Computed values

ordered W0.5Mo0.5O3 (P2_1, No. 4), tantalum-for-tungsten substitution (Ta_W), substitution level 1/4 by r2SCAN meta-GGA (remark: doubtful: the moment doesn't fit the electron count, so bands are partly filled on this k-mesh) → net spin magnetization integrated over the cell 0.870 Bohr magnetons, highest spin magnetic moment among all atomic sites 0.086 Bohr magnetons
Ti2HfN3 (Immm, No. 71), (001) surface plane, 4.6 Å thin film by DFT (PBE) → density of states N(E) averaged over approximately EF ± 0.2 eV 0.558 states/eV per atom
Sn13Co4La3 (Pm-3n, No. 223), neutral tin on the cobalt site (Sn_Co), relative to the pure elements, supercell of 40 atoms by DFT (PBEsol) (remark: doubtful) → energy of formation 2.6 eV
Zr2LaKO6 (P4/mmm, No. 123) by PBE0+D3(BJ)-ATM → calculated band-gap energy 5.3 eV
Rb2N2O3S3 (Pm) by DFT (PBEsol) → formation energy from the elements -0.5 eV atom⁻¹
Al3CuPt (P3m1, No. 156), neutral aluminum vacancy defect (v_Al) (next to 6 Al, 3 Cu and 2 Pt), referenced to the elemental phases, 45 atoms per supercell, biaxial ε∥ = +2% in (0001) by PET-OMat-S (machine-learned potential) → energy of formation 1.7 eV
Ru (Fm-3m), (111) surface, 15.4 Å film by EAM (force field) → surface energy per unit area 2.7 J m⁻²
YLa3O4I4 (I4mm, No. 107) by PBE+D3(BJ) → bulk elastic modulus 33 GPa
Sn2CuAu (Imm2, No. 44), (010) surface plane, 5.3 Å thin film by DFT (PBE) → density of states N(E) averaged over approximately EF ± 0.2 eV 0.640 states/eV per atom
diamond cubic tin by PBE+U → density of states N(E) averaged over approximately EF ± 0.4 eV 0.100 states/eV per atom
Ga2O3, (100) film, about 12 Å thick by DFT-LDA → calculated band-gap energy 2.2 eV
zinc-blende gallium arsenide, (110) surface plane, 14.3 Å thin film by HSE06@PBE → calculated band-gap energy 1.4 eV [measured: bulk GaAs (zincblende, F-43m): band gap 1.42 eV (300 K, spectroscopic ellipsometry)]
MoTaN2 (P-3m1, No. 164), (10-10) surface plane, 7.5 Å thin film by DFT (PBEsol) → avg. NN distance rNN 2.122 angstrom, geometric slab thickness excluding atomic radii 6.226 angstrom, shortest nearest-neighbor distance 2.089 angstrom
CeAl3 (Pm-3m) by r²SCAN+SOC → calculated band-gap energy 0.0 eV [measured: CeAl3 (P63/mmc): band gap 0 eV (a metal, no gap)]
gold(III) oxide (Fdd2, No. 43), (010) surface plane, 6.4 Å thin film by DFT (PBE) (remark: doubtful: it includes the strain energy of another functional's geometry) → surface energy per unit area 1.2 J m⁻²
Ti2CN (R-3m), P substituting for C, 1 in 7 by MACE-MPA-0 (machine-learned potential) → substitution energy E_sub 1.0 eV